When InGa3Se2S2 [P3m1] (at 1.5 GPa) is calculated with PBE+D3(BJ) (remark: doubtful), the static dielectric constant is 10.

In experiments on GaAs (F-43m), the volume is 22.59 Å³/atom (diffraction). We ran PET-OMAD-S (machine-learned potential) on rock-salt GaAs [Fm-3m] and found that its volume is 19 Å³ per atom.

When alpha-SnCN2H5I3 [#38] (+1.5% uniaxial strain along [010]) is calculated with r2SCAN, the mean electron effective mass is 0.19 electron masses.

When Cd2Hg2O3Se [#123] is calculated with PBEsol, the volume is 16 Å³ per atom.

We ran LAK on GaLiSiO4 [#12] and found that its calculated smallest direct gap is 4.634 eV.

When NbVLi2O6 [#225] is calculated with LDA+U, the calculated band gap is 0.8 eV.

We ran r2SCAN on γ-titanium monohydride [#131] (-1.5% biaxial strain in the (001) plane) and found that its density of states within about 0.2 eV of the Fermi level is 0.475 states/eV per atom and its mean Fermi velocity is 2.809 10⁵ m/s.

We ran PBEsol on Ga3InPAs3 [#6] (-2.25% uniaxial strain along [010]) and found that its volume is 23 Å³ per atom.

When Ga2S2Te [I41md] is calculated with HSE06@PBE, the calculated smallest direct gap is 3.083 eV.

When Al2CuCo [#123] (at 10 GPa) is calculated with LAK, the density of states within about 0.2 eV of the Fermi level is 0.412 states/eV per atom.

When FeCu2RbO3 [#62] is calculated with PBE+U, the volume is 17 Å³ per atom.

When ordered Cd0.5Hg0.5Se [#115] is calculated with LDA, the formation energy is -0.4 eV per atom.

We ran PBE+D3 on AlPS2Te2 [#5] and found that its hole mass (harmonic mean over directions) is 1.011 m_e.

When AlTaO4 (aluminium tantalate) [#109] (-1.5% biaxial strain in the (001) plane) is calculated with PBE, the mean electron effective mass is 1.31 electron masses.

When PtAu2 [#194] is calculated with optB88-vdW, the density of states within about 0.2 eV of the Fermi level is 0.498 states/eV per atom.

We ran PBEsol on TaS2 (tantalum(IV) sulfide) [#58] (on the lattice of RuS2) and found that its density of states within about 0.2 eV of the Fermi level is 0.706 states/eV per atom.

We ran PET-OMat-S (machine-learned potential) on Nb2Ti5N7 [#12] (C2/m order with 33% unlike pairs) and found that its volume is 10 Å³ per atom.

Experiment gives WS2 (single-layer 2H, P63/mmc) a hole mass of 0.45 m_e (monolayer, doped, 85 K, ARPES). We ran GLLB-SC on WS2 (tungsten disulphide) [#194] and found that its hole mass (harmonic mean over directions) is 0.649 m_e.

Measurements on unstrained InN (P63mc) find a volume of 15.39 Å³/atom (diffraction). We ran PBE on wurtzite InN [P63mc] (-2.25% biaxial strain in the (10-10) plane) and found that its volume is 16 Å³ per atom.

As measured, Na (Im-3m) has a volume of 37.71 Å³/atom (5 K, diffraction). We ran PBE+D4 on Na [Im-3m] and found that its volume is 36 Å³ per atom.

Experiment gives unstrained PbSO3 (P21/m) a volume of 14.77 Å³/atom (diffraction). When PbSO3 [P21/m] (+1.5% biaxial strain in the (010) plane) is calculated with PBEsol, the volume is 15 Å³ per atom.

When VN [P63/mmc] (-1% biaxial strain in the (0001) plane) is calculated with PBE, the density of states within about 0.2 eV of the Fermi level is 0.359 states/eV per atom, the mean Fermi velocity is 2.677 10⁵ m/s, the energy relative to the unstrained cell is 3.563 meV/atom and the mean in-plane stress, positive in tension is -7.412 GPa.

When ordered Zr1.5Ti0.5N [#6] (-1.2% biaxial strain in the (010) plane) is calculated with PBEsol, the longest distance from Ti to its first shell of neighbours is 2.103 Å and the strain normal to the (010) plane is 0.689 %.

We ran r2SCAN on Al4PtCoIr2 [#65] and found that its net magnetic moment is 0.2 μB per atom.